NiAs-type TiAs (P63/mmc); PBEsol; average DOS within approximately ±0.2 eV of the Fermi level: 0.818 states/eV per atom; directionally averaged bare plasma frequency: 3.433 eV; Drude plasma frequency for light polarized in the basal plane: 3.004 eV; ω_p ∥ c: 4.161 eV; (ρλ)_avg over directions: 13.11 10⁻¹⁶ Ω m²; basal-plane ρλ: 17.01 10⁻¹⁶ Ω m²
InAuCuSn (P3m1); PBEsol; mean atomic volume: 20.0 Å³/atom
BAlN2 (R-3m); PBEsol; mean atomic volume: 6.8 Å³/atom
B2 ScAg (Pm-3m), +3% uniaxial strain along [001]; PET-OMAD-S (machine-learned potential); lowest optical phonon frequency at Γ (imaginary shown as negative): 167.9 cm-1
rhombohedral germanium telluride, at a pressure of 0.5 GPa; r2SCAN; relative volume variation: -1.631 %
rock salt magnesium selenide, at a pressure of 3 GPa; PBEsol; ν_H: 0.234; isotropic aggregate V_P: 5.696 km/s; isotropic aggregate V_S: 3.354 km/s; Debye characteristic temperature from elastic data: 411.9 K
c-boron arsenide, (111) biaxial strain, ε = +0.8%; PBE0; theoretical E_g (direct): 4.739 eV [expt.: unstrained BAs (zinc blende, F-43m): smallest direct gap 4.12 eV (300 K, spectroscopic ellipsometry)]
bcc rubidium, (001) biaxial strain, ε = -1.6%; SevenNet-0 (machine-learned potential) (remark: doubtful: the cell may not be fully relaxed); mean atomic volume: 104.8 Å³/atom [expt.: unstrained Rb (Im-3m): volume 87.10 Å³/atom (5 K, diffraction)]
PtCoO2 (R-3m); PBEsol (remark: doubtful); e-ph resistivity at room temperature (I ∥ ab): 2.611 uOhm cm; ρ_ph(300 K) along c: 2329 uOhm cm; electron-phonon coupling constant λ: 0.064; conduction-electron mean free path at room temperature: 52.92 nm [expt.: resistivity 1.8 μΩ cm (delafossite 3R, single crystal, in the basal plane, 295 K, electrical transport)]
B2 RuTi (Pm-3m); PBE; mean atomic volume: 14.6 Å³/atom [expt.: volume 14.42 Å³/atom (diffraction)]
Na4I3F (Pm-3m); PBEsol; arithmetic mean of the Voigt and Reuss shear moduli: 10.09 GPa; Hill-averaged Young's modulus: 25.63 GPa; ω_max(Γ) of the simulation cell: 174.9 cm-1; ν_H: 0.270; isotropic aggregate V_P: 3.042 km/s; isotropic aggregate V_S: 1.709 km/s
antifluorite sodium selenide, (001) biaxial strain, ε = +1%; PBEsol; theoretical density: 2.627 g/cc; average nearest-neighbor distance: 2.949 angstrom; shortest bond length from Na to its first coordination sphere: 2.949 angstrom; longest Na–X distance (X = first-shell neighbor): 2.949 angstrom; ε_⊥ (normal to the (001) plane): -0.645 % [expt.: unstrained Na2Se (Fm-3m): density 2.625 g/cm³ (283 K)]
FeSi-type AlPt, at a pressure of 6 GPa; PBE; mean atomic volume: 14.4 Å³/atom
rhombohedral barium titanate, under uniaxial strain of -1.5% in the [0001] direction; GW (G₀W₀@PBE); theoretical E_gap: 3.66 eV [expt.: unstrained BaTiO3 (perovskite, P4mm): band gap 3.3 eV (approximate)]
AuCd-type PtMo, (010) biaxial strain, ε = +1.5%; MEAM (force field); E_strain: 9.711 meV/atom; average in-plane stress (σ_xx + σ_yy)/2 (tensile > 0): 6.550 GPa
rutile tin dioxide; PBE; mean atomic volume: 12.5 Å³/atom [expt.: volume 11.91 Å³/atom (diffraction)]
fluorite-type silica; LDA; ΔE_f: -2.05 eV per atom [expt.: SiO2 (crII): formation enthalpy -910.7 kJ/mol (298.15 K)]
Hf2CN (P4/mmm); PBE; average DOS within approximately ±0.4 eV of the Fermi level: 0.218 states/eV per atom; mixing energy relative to HfC and HfN in the Fm-3m structure: -67.78 meV/atom
AlSb (F-43m); PBEsol; relative permittivity ε_r (electronic contribution, averaged over directions): 11.91; mean long-wavelength refractive index: 3.451; birefringence (n_e − n_o): 0.000 [expt.: electronic permittivity 10.24 (zincblende, from refractive index), refractive index 3.2 (298 K)]
MoNbCN (P3m1); r2SCAN; lowest optical phonon frequency at Γ (imaginary shown as negative): 211.2 cm-1; e-ph resistivity at room temperature (I ∥ ab): 19.89 uOhm cm; ρ_ph(300 K) along c: 27.77 uOhm cm; electron-phonon coupling constant λ: 0.133; conduction-electron mean free path at room temperature: 17.25 nm
wurtzite beryllium oxide (P63mc), at a pressure of 12 GPa; PBEsol; Debye characteristic temperature from elastic data: 1265 K [expt.: BeO (P63mc) at ambient pressure: Debye temperature 1173 K]
MoTiN (P3m1); r2SCAN; average DOS within approximately ±0.2 eV of the Fermi level: 0.416 states/eV per atom; avg. Fermi velocity v_F: 4.967 10⁵ m/s; arithmetic mean of the Voigt and Reuss shear moduli: 130.3 GPa; Hill-averaged Young's modulus: 332.6 GPa; elastic stiffness constant C11: 455.1 GPa; elastic stiffness constant C12: 107.7 GPa
TiZrVN3 (I4mm); PBEsol; lowest optical phonon frequency at Γ (imaginary shown as negative): 165.1 cm-1
half-Heusler titanium nickel tin (F-43m); LAK; harmonic average of the effective mass of holes over crystal directions: 0.843 m0
D022 titanium trialuminide, under uniaxial strain of -1% in the [110] direction; PBEsol; mean atomic volume: 15.4 Å³/atom
AlB3N4 (P-4m2), (100) biaxial strain, ε = -1.5%; PBE0@PBE; theoretical E_g (direct): 5.327 eV
Mo2WTa (Fm-3m); r2SCAN; bulk modulus B: 270 GPa
Ti2NbC3 (P-3m1); PBE (remark: doubtful: it includes the strain energy of another functional's geometry); ΔE_f: -0.82 eV per atom
delafossite ScCuO2 (R-3m), +3% biaxial strain in the (10-10) plane; PBEsol; mean atomic volume: 13.1 Å³/atom [expt.: unstrained ScCuO2 (R-3m): volume 12.75 Å³/atom (diffraction)]
AlTi3Ge (Pm-3m); PBEsol (remark: without LO-TO splitting); highest optical phonon frequency at Γ: 495 cm-1
AlB2-type scandium diboride; PBEsol; average DOS within approximately ±0.2 eV of the Fermi level: 0.307 states/eV per atom; avg. Fermi velocity v_F: 6.079 10⁵ m/s; arithmetic mean of the Voigt and Reuss shear moduli: 202.3 GPa; Hill-averaged Young's modulus: 454.3 GPa; elastic stiffness constant C11: 512.4 GPa; elastic stiffness constant C12: 50.41 GPa [expt.: Young's modulus 480 GPa (experiment quoted from Levchenko et al.)]
NbHf2N3 (P-3m1); PBEsol; mean atomic volume: 11.1 Å³/atom